According to PBEsol, K4CdAsP (R3m) has a bulk modulus of 17 GPa. At the r2SCAN level, hexagonal VIrPd intermetallic (P6<sub>3</sub>/mmc) (lattice fixed to that of VIrCo) shows a lowest optical phonon at the zone centre (negative if imaginary) of 117.3 cm⁻¹. At the r2SCAN+D3(BJ) level, tetragonal tin chloride SnCl<sub>4</sub> (I-42m) (remark: without LO-TO splitting) shows a top optical phonon of 387 cm⁻¹. According to PET-OMat-S (machine-learned potential), orthorhombic scandium aluminum nitride Sc<sub>3</sub>AlN<sub>4</sub> (Cmmm) (biaxially strained by -1.5% in the (001) plane, cell otherwise fixed) has an energy relative to the unstrained cell of 8.047 meV/atom and a mean in-plane stress, positive in tension of -8.147 GPa. According to MACE-MPA-0 (machine-learned potential), TiRu3C (Pm-3m) (on the lattice of ZrRu3C) (remark: without LO-TO splitting) has a top optical phonon of 405 cm⁻¹. According to MACE-MPA-0 (machine-learned potential), monoclinic Pb<sub>4</sub>Mg<sub>2</sub>S<sub>3</sub>Se<sub>3</sub> (Cm) has a shear modulus (Hill average) of 22.21 GPa, a Young's modulus (Hill average) of 58.22 GPa, a Poisson's ratio (Hill average) of 0.311, a longitudinal speed of sound in a polycrystal of 3.510 km/s, a transverse speed of sound in a polycrystal of 1.839 km/s and an elastic Debye temperature of 208.0 K. According to r2SCAN, tetragonal MoRu<sub>2</sub>Ni intermetallic (P4/mmm) has a volume of 13.2 Å³ per atom. According to r2SCAN+SOC, Sr2Sc3InO8 (Cm) (+2.25% biaxial strain in the (100) plane, other dimensions held) has an energy relative to the unstrained cell of 13.70 meV/atom and a mean in-plane stress, positive in tension of 7.246 GPa. According to HSE06, trigonal barium strontium niobium oxide Ba<sub>3</sub>SrNb<sub>2</sub>O<sub>9</sub> (P-3m1) has a volume of 15.6 Å³ per atom. Measurements on Ba3SrNb2O9 (P63/mmc) find a volume of 16.33 Å³/atom (diffraction). At the LDA level, trigonal Pb<sub>2</sub>GeSi<sub>5</sub> (P3m1) shows a density of states within about 0.2 eV of the Fermi level of 0.171 states/eV per atom. According to AM05, tetragonal palladium sulfide Pd<sub>4</sub>S (P-42<sub>1</sub>c) has a density of states within about 0.2 eV of the Fermi level of 0.529 states/eV per atom. According to PBEsol, cubic Ni<sub>4</sub>In<sub>7</sub>Sn intermetallic (P-43m) has a volume of 19.2 Å³ per atom. At the PBEsol level, tetragonal Au<sub>4</sub>Sn intermetallic (I4/m) shows a volume of 18.1 Å³ per atom. According to HSE06, hexagonal barium gallium nitride Ba<sub>3</sub>GaN<sub>3</sub> (P6<sub>3</sub>/m) has a computed band gap of 1.19 eV. At the optB88-vdW level, monoclinic niobium tungsten sulfide Nb<sub>3</sub>WS<sub>8</sub> (C2/m) shows a density of states within about 0.4 eV of the Fermi level of 0.517 states/eV per atom. According to SevenNet-l3i5 (machine-learned potential), cubic lanthanum tin oxide La<sub>3</sub>SnO (Pm-3m) (remark: without LO-TO splitting) has a top optical phonon of 249 cm⁻¹. According to PBE0, orthorhombic AlInSbBi (Pmm2) (ε<sub>biax</sub> = -2.4% in the (010) plane) (remark: doubtful: the run may have ended in a false, metastable or unconverged electronic or spin state) has a computed smallest direct gap of 0.335 eV. At the PBEsol level, trigonal rubidium aluminum fluoride Rb<sub>2</sub>AlF<sub>6</sub> (P-3m1) (remark: without LO-TO splitting) shows a top optical phonon of 554 cm⁻¹. According to optB88-vdW, Z-phase TaCrN (P4/nmm) (+1.5% biaxial strain in the (001) plane) has a lowest optical phonon at the zone centre (negative if imaginary) of 103.9 cm⁻¹. At the r2SCAN level, KTlSe3 (Cmc21) shows an energy of formation of -0.63 eV per atom. At the HSE06 level, GaInO<sub>3</sub> II shows a computed smallest direct gap of 3.531 eV. Experimentally, GaInO3 (β-Ga2O3 type, C2/m) has a band gap of 3.3 eV (approximate). At the PBEsol level, In3Ga5As8 (R3m) shows a volume of 24.7 Å³ per atom. According to LDA, antiperovskite InLa<sub>3</sub>O (Pm-3m) has an energy of formation of -1.62 eV per atom. At the DSH level, RbLi2SbBr6 (R-3) (+1.6% biaxial strain in the (0001) plane, other dimensions held) shows a computed smallest direct gap of 5.011 eV.